DFT results

We ran r2SCAN on BaSb (space group #189) and found that its cell parameter a is 9.322 Å, its unit cell dimension c is 6.974 Å, its calculated density is 4.918 g cm⁻³ and its mean distance to the closest neighbouring atom is 3.231 Å.
We ran AM05 on Li3Pb (space group #225) (3 GPa) and found that its volume per atom is 17 A^3/atom. As measured, Li3Pb (Fm-3m) at ambient pressure has a volume of 18.69 Å³/atom (diffraction).
We ran PET-OMat-S (machine-learned potential) on CoNiHg2 (space group #123) (remark: not the ground state) and found that its shear modulus (VRH average) is 24.51 GPa, its E_VRH is 68.72 GPa, its stiffness matrix element C11 is 123.8 GPa, its stiffness matrix element C12 is 116.4 GPa, its stiffness matrix element C13 is 113.3 GPa and its stiffness matrix element C33 is 117.9 GPa.
We ran r2SCAN+D4 on ZnIn2Se4 (space group P-42m) (-2% biaxial strain in the (001) plane) and found that its computed energy band gap is 1.5 eV. In experiments on unstrained ZnIn2Se4 (phase not stated), the band gap is 1.82 eV (one of three discrepant reported values).